| Compound | Space group | System | Method | Remark | Result | experiment |
|---|---|---|---|---|---|---|
| Ni₃Au₂Cd₃ | Pmmm | - | DFT-PBE | - | distance from nickel to the furthest atom in its first coordination sphere 2.943 Å | - |
| wurtzite GaP | P63mc | - | DFT-PBEsol | without LO-TO splitting | maximum zone-center phonon frequency (no LO-TO splitting) 366 cm^-1 | GaP (zinc blende, F-43m): highest zone-centre phonon = 367 cm⁻¹ (Raman spectroscopy) |
| MgZnTe₂ | P-4m2 | - | PET-MAD-S 1.6+D3(BJ) (machine-learned potential) | - | average volume per atom 30.4 Å^3/atom | - |
| CuIr₃Ni₂ | P3m1 | - | DFT (r2SCAN) | - | magnetic moment 0.32 μB/atom | - |
| In₂AlAsSb₂ | F222 | (001) biaxial strain, ε = -3% | DFT-PBEsol | - | average volume per atom 23.1 Å^3/atom | - |
| MgZnHgTe₃ | Imm2 | - | DFT (r2SCAN) | - | distance from mercury to the furthest atom in its first coordination sphere 2.838 Å | - |
| AgIn | Imma | - | DFT-PBEsol | - | electronic DOS in a window of about ±0.2 eV centered on the Fermi energy 0.319 states/eV per atom; avg. Fermi velocity v_F 10.66 10⁵ m/s | - |
| akimotoite (magnesium metasilicate) | - | (0001) biaxial strain, ε = +1.5% | DFT-PBEsol | - | computed bandgap 5.61 eV | unstrained MgSiO3 (enstatite, Pbca): band gap = 8.8 eV (300 K, normal-incidence specular reflectance) |
| Sb2O4Se | C2/m | at 6 GPa | MACE-MPA-0 (machine-learned potential) | - | average volume per atom 21.3 Å^3/atom | - |
| CuZn2AlS4 | I-42m | - | PW91 | - | average electron effective mass 0.20 m_0 | - |
| Ge₂BC₂ | I4/mmm | - | DFT-PBEsol | - | formation energy from the elements 0.91 eV/atom | - |
| MgZnO₂ | R-3m | -0.8% [1-100] uniaxial strain | rigid-ion Morse (force field) | - | average volume per atom 9.2 Å^3/atom | - |
| YErV₂O₈ | I-4 | (001) biaxial strain, ε = -1.5% | DFT-PBEsol | - | strain perpendicular to the (001) plane 1.433 % | - |
| Zn₂VAsO₇ | C2/m | C2/m-ordered, unlike-pair fraction 0% | DFT-PBEsol | - | ρ 4.651 g/cm³; avg. NN distance r_NN 1.767 Å; lattice constant a 10.44 Å; cell length b 8.550 Å; lattice parameter c 6.452 Å; conventional-cell β 113.9 deg | - |
| TaAs | P63/mmc | - | DFT (r2SCAN) | - | compression modulus 181 GPa | - |
| ReNi₂Zn | Pmmm | same cell size and shape as MnNi₂Zn | DFT (r2SCAN) | - | electronic DOS in a window of about ±0.2 eV centered on the Fermi energy 0.902 states/eV per atom; avg. Fermi velocity v_F 2.943 10⁵ m/s | - |
| yttrium orthoaluminate | R-3c | +1.5% [0001] uniaxial strain | PET-OMat-S (machine-learned potential) | - | average volume per atom 10.5 Å^3/atom | unstrained YAlO3 (P63/mmc): volume = 12.34 Å³/atom (diffraction) |
| CdZn₅O₆ | Amm2 | - | SevenNet-0+D3(BJ) (machine-learned potential) | - | formation energy from the elements -1.12 eV/atom | - |
| InScO3 | P3m1 | - | DFT (LDA) | doubtful | harmonic average of the effective mass of holes over crystal directions 1.264 m_0 | - |
| InGa₂Al₃Sb₆ | Cm | - | DFT-PBEsol | - | harmonic average of the effective mass of holes over crystal directions 0.089 m_0 | - |
| Ga₅P₂AsSb₂ | Cm | - | SevenNet-0 (machine-learned potential) | - | lowest ω_opt(Γ) (< 0 if imaginary) 48.35 cm^-1 | - |
| cubic Laves phase ScAl₂ | - | (001) biaxial strain, ε = +4.5% | DFT (LDA) | - | electronic DOS in a window of about ±0.2 eV centered on the Fermi energy 0.637 states/eV per atom; E(ε) − E(0) 44.49 meV/atom; half-trace of the in-plane stress tensor (compression negative) 8.389 GPa | - |
| La₃CrPbO₈ | Cmcm | - | PBE+U | - | formation energy from the elements -3.04 eV/atom | - |
| HfZrSe₂Te₂ | - | 2D sheet, uniaxial strain of +2% parallel to the shortest primitive vector, no Poisson relaxation | DFT-PBE | - | avg. NN distance r_NN 2.769 Å; thickness between the outermost atoms 3.700 Å; smallest first-neighbour distance of tellurium 2.901 Å; distance from tellurium to the furthest atom in its first coordination sphere 2.918 Å | - |